DFT results

Calculations on Sc₂HfIr₃ (Cmmm, #65) with r²SCAN yield an interband ε2 (3 eV) of 12 and an interband ε2 (5 eV) of 17.
With r²SCAN+U, we obtain for Na₂CaNiF₆ (P2₁/c, #14) a volume of 13 Å³/atom.
With r²SCAN, we obtain for LiBaIn (I4/mmm, #139) a volume of 34 Å³/atom.
Calculations on HfNb₂Be₉ (R-3m, #166) with r²SCAN yield a states at the Fermi level per eV per atom of its element (Hf 5d) of 0.65 and a states at the Fermi level per eV per atom of its element (Nb 4d) of 0.76.
With r²SCAN+rVV10, we obtain for Sr₂Sn₂Bi (P4/mbm, #127) a bulk modulus of 41 GPa.
Calculations on Ca₄Ni₃CoSi₈O₂₄ (P2, #3) with r²SCAN+U yield an other spins edge below the valence band top of 0.38 eV and an other spins edge above the conduction band bottom of 0.32 eV.
Calculations on Pt₅PbSi (P4/mmm, #123) with r²SCAN yield a unscreened plasma energy of free electrons of 2.91 eV, a least unscreened plasma energy over polarisations of 2.70 eV, a lowest plasmon of 18.40 eV, a plasmonic quality −ε1/ε2 at 633 nm of 0.03, a sunlight absorbed by an opaque piece of 39 % and a daylight through a 10 nm film of 13 %.
With r²SCAN, we obtain for La3Th2UN6 (C2/m) an electrons per atom (filled shells, Th 5f) of 0.6, a band centre from the Fermi level (filled shells, Th 5f) of -2.72 eV, an electrons per atom (filled shells, U 6d) of 1.8, a band centre from the Fermi level (filled shells, U 6d) of -3.79 eV, an electrons per atom (filled shells, U 5f) of 2.6 and a band centre from the Fermi level (filled shells, U 5f) of -1.82 eV.
Calculations on Mg₂ZnF₆ (Pnnm, #58) with r²SCAN yield an energy above hull of 45 meV/atom, a cohesive energy of 4.51 eV/atom and a density of 3.66 g/cm³.
With r²SCAN shifted to the HSE06 gap, we obtain for Dy₄O₄Se₃ (Amm2, #38) a refractive index at long wavelengths of 2.72, an electronic permittivity of 7.41, a refractive index at 589 nm of 3.44, a birefringence at long wavelengths of 1.250, a birefringence at 589 nm of 2.680 and an onset of direct absorption at 1 per μm of 2.30 eV.
Calculations on ordered RuGe₀.₅Si₀.₅ (P4/mmm, #123) with HSE yield a computed band gap of 0.0 eV. In experiments on RuGe0.5Si0.5 (alloy, P213), the band gap is 0.2 eV (electrical transport).
With r²SCAN, we obtain for Hf3Ru3GeAs2 (P-62m) an electrons per atom (filled shells, Hf 5d) of 3.1, a band centre from the Fermi level (filled shells, Hf 5d) of -3.34 eV, an electrons per atom (filled shells, Ru 4d) of 7.4, a band centre from the Fermi level (filled shells, Ru 4d) of -2.85 eV, an electrons per atom (filled shells, Ge 4s) of 1.3 and a band centre from the Fermi level (filled shells, Ge 4s) of -10.29 eV.
Calculations on Ta₂Ru₅AlB₂ (P4/mbm, #127) with r²SCAN yield a mean Bader charge (Ta) of 1.49 e, a mean Bader charge (Ru) of -0.89 e, a mean Bader charge (Al) of 2.00 e and a mean Bader charge (B) of -0.26 e.
Calculations on Y₃CoZn₂ (Pnma, #62) with r²SCAN yield a net moment of 0.0 μB/atom.
With r²SCAN, we obtain for VPdAu (I4mm, #107) a sizes of spin moments (with spin-orbit coupling, V) of 1.79 μB.
Calculations on Nb₆Al₇ (R-3m, #166) with r²SCAN yield a shear modulus of 97.6 GPa, a Young's modulus of 243 GPa, a Poisson ratio of 0.24, a density of 5.86 g/cm³, a hydrostatic bulk modulus of 157 GPa and a universal anisotropy index of 0.03.